First-principles data

Formula	Space group	Case	Method	Net magnetic moment [μB per atom]	experiment
CrSBr	Pmmn	-	DFT-PBE	1.00	saturation moment per atom = 0.9167 μB (orthorhombic layered van der Waals, single crystal, in a saturating field, magnetization)
FeCoNi2	Pmmm	(110) surface, 6.0 Å film	DFT (LDA)	1.42	-